Within DFT-PBEsol, ordered Ta0.5Nb0.5Au [P4/mmm] (remark: doubtful) is found to have a mean density of states in a window of roughly ±0.2 eV centred on EF of 0.754 states/eV per atom and a Fermi velocity averaged over the Fermi surface of 4.397 10⁵ m/s.
IrIn6 intermetallic [P4/mmm] (-3% biaxial strain in the (001) plane) was studied in DFT (r2SCAN), where its perpendicular strain ε⊥ along the (001) normal equals 3.833 %.
Within DFT (LDA), magnesium zirconium nitride (MgZr3N) [Pm-3m] (remark: without LO-TO splitting) is found to have a highest-frequency Γ mode without LO–TO splitting of 558 cm^-1.
Cu3TaS3Se [R3m] was studied in DFT-PBEsol, where its electron band mass equals 1.20 m0.
Ba3La intermetallic [Cmmm] was studied in r²SCAN+SOC, where its mean density of states in a window of roughly ±0.2 eV centred on EF equals 1.375 states/eV per atom.
Nb2Pd intermetallic [I4/mcm] was studied in PET-OMat-S (machine-learned potential) (remark: without LO-TO splitting), where its highest-frequency Γ mode without LO–TO splitting equals 294 cm^-1.
Within DFT (r2SCAN), Y2BC3 [Imm2] is found to have an average volume per atom of 10.3 Å³ per atom.
Ca6GeO8 [Fm-3m] was studied in DFT-PBEsol, where its average volume per atom equals 13.7 Å³ per atom.
La3SeS2 [P-3m1] was studied in DFT-PBEsol, where its lowest q = 0 optical phonon frequency ν_opt (minus sign if imaginary) equals 92.57 cm^-1, its basal-plane resistivity due to electron-phonon scattering at 300 K equals 19.38 uOhm cm, its e-ph resistivity at 300 K (I ∥ c) equals 18.76 uOhm cm, its e-ph coupling constant equals 0.347 and its electron MFP at 300 K equals 7.535 nm.
Within DFT (r2SCAN), Ti3Ir2Pd intermetallic [P4/mmm] is found to have a formation energy from the elements of -0.81 eV per atom.
Within DFT (r2SCAN), Bi2InTe4Cl [C2/m] is found to have a compression modulus of 24 GPa.
Hf4RhZn intermetallic [P4/mmm] (+3% biaxial strain in the (001) plane, other dimensions held) was studied in hybrid DFT (HSE06), where its lowest q = 0 optical phonon frequency ν_opt (minus sign if imaginary) equals 52.89 cm^-1.
Within DFT (r2SCAN), CsCl-type KH [Pm-3m] (+2.4% biaxial strain in the (001) plane) is found to have a lowest q = 0 optical phonon frequency ν_opt (minus sign if imaginary) of 377.6 cm^-1, an average electronic part of the relative permittivity of 2.859, an orientationally averaged refractive index in the long-wavelength limit of 1.691 and a linear birefringence (e-ray index minus o-ray index) of -0.007. In experiments on unstrained KH (Fm-3m), the refractive index is 1.453 (at 589 nm, 298 K).
Within PET-OMat-S (machine-learned potential), tantalum titanium niobium silicide (TaTiNb4Si4) [P4/m] is found to have an average volume per atom of 15.9 Å³ per atom.
Within SOGGA, BeAg2SnTe2Se2 [C2] is found to have a calculated VBM–CBM gap of 0.24 eV.
CsF2 [I4/mmm] (+1.8% shear strain between [110] and [001]) was studied in DFT (r2SCAN), where its mean density of states in a window of roughly ±0.2 eV centred on EF equals 0.595 states/eV per atom, its Fermi velocity averaged over the Fermi surface equals 3.920 10⁵ m/s, its strain-induced change in total energy equals 0.200 meV per atom and its shear stress τ equals 0.166 GPa.
Hf2ZnNi3Al2 intermetallic [P-4m2] was studied in r²SCAN+rVV10, where its mean density of states in a window of roughly ±0.2 eV centred on EF equals 0.452 states/eV per atom.
In2B2PSbAs2 [Pm] was studied in DFT-PBEsol, where its average volume per atom equals 20.4 Å³ per atom.
4Hb-TaS2 (-2.25% biaxial strain in the (11-20) plane, other dimensions held) was studied in DFT (r2SCAN), where its mean density of states in a window of roughly ±0.4 eV centred on EF equals 0.488 states/eV per atom.
Ta2WO8 [Cm] (+2.25% biaxial strain in the (001) plane, other dimensions held) was studied in TASK, where its calculated lowest direct bandgap equals 2.562 eV.
Within hybrid DFT (HSE06), Mo5W3 [P4/mmm] is found to have an average volume per atom of 15.5 Å³ per atom.
ZrRh2Cu intermetallic [P4/mmm] was studied in r²SCAN+SOC, where its mean density of states in a window of roughly ±0.2 eV centred on EF equals 0.807 states/eV per atom and its Fermi velocity averaged over the Fermi surface equals 3.121 10⁵ m/s.
Within MACE-MPA-0 (machine-learned potential), Pd3In intermetallic [Pm-3m] is found to have a formation energy from the elements of -0.44 eV per atom. As measured, Pd3In (I4/mmm) has a formation enthalpy of -212.6 kJ/mol (powder, 320 K, liquid-tin solution calorimetry).
Within r²SCAN+D3(BJ), ordered Na2Se0.5S0.5 [Pmmn] (2 + 2 superlattice) is found to have a directional harmonic mean hole mass ⟨1/mh*⟩⁻¹ of 1.538 m0.